crystal  symmetry  case  functional  result  observed
NbPtTe₄  C2/m  -  PBE+D3(BJ)  cell volume per atom 25.8 Å³/atom  -
La₃Re₂O₁₀  C2/m  -1.5% biaxial strain in the (001) plane  PBE  unit cell dimension a 7.823 Å; length of lattice vector b 7.751 Å; c-axis length 7.344 Å; ρ 7.769 g/cm3; mean distance to the closest neighbouring atom 2.034 Å; shortest O–X distance (X in the first shell) 1.886 Å  La3Re2O10 (C2/m): a = 7.901, b = 7.866, c = 7.115 Å (structure determination, on the paper's own axes)